DFT results

[PET-MAD-S 1.6 (machine-learned potential)] Y₂Hf₃C₄P (R3m, No. 160) (remark: without LO-TO splitting): highest Γ-point phonon frequency = 604 cm^-1
[GGA-PBEsol] tetragonal BaTiO3 (P4mm) (remark: without LO-TO splitting): highest Γ-point phonon frequency = 523 cm^-1; vs lab value: highest zone-centre phonon 520 cm⁻¹ (tetragonal perovskite, powder, 300 K, Raman spectroscopy)
[PBE+U] rutile-type CoF₂ (remark: without LO-TO splitting): highest Γ-point phonon frequency = 510 cm^-1
[MACE-MPA-0 (machine-learned potential)] RbTe₂O₆ (Fd-3m, No. 227) (remark: without LO-TO splitting): highest Γ-point phonon frequency = 506 cm^-1
[MACE-MPA-0 (machine-learned potential)] MgZnW₂O₈ (P2, No. 3) (remark: without LO-TO splitting): highest Γ-point phonon frequency = 849 cm^-1
[PBE+D3(BJ)] TiS₂ (P-3m1, No. 164), -2.4% uniaxial strain along [1-100] (remark: without LO-TO splitting): highest Γ-point phonon frequency = 389 cm^-1
[SevenNet-l3i5 (machine-learned potential)] PbH₂GeO₄ (I-42d, No. 122) (remark: without LO-TO splitting): highest Γ-point phonon frequency = 1360 cm^-1
[GGA-PBE] In4As3P (P-43m), +1.6% biaxial strain in the (001) plane (remark: doubtful: differences from other cells or methods may come from unequal k-meshes, smearings or other settings; without LO-TO splitting): highest Γ-point phonon frequency = 274 cm^-1
[MEAM (force field)] osbornite (TiN) (remark: without LO-TO splitting): highest Γ-point phonon frequency = 473 cm^-1
[PET-OMAD-S (machine-learned potential)] Al₃GaO₆ (Cm, No. 8), +4.5% biaxial strain in the (010) plane, other dimensions held (remark: without LO-TO splitting): highest Γ-point phonon frequency = 725 cm^-1
[GFN1-xTB (tight binding)] Al₄P₃Bi (Amm2, No. 38) (remark: without LO-TO splitting): highest Γ-point phonon frequency = 345 cm^-1
[MACE-MPA-0 (machine-learned potential)] Na₂TaNbO₆ (R-3, No. 148) (remark: without LO-TO splitting): highest Γ-point phonon frequency = 908 cm^-1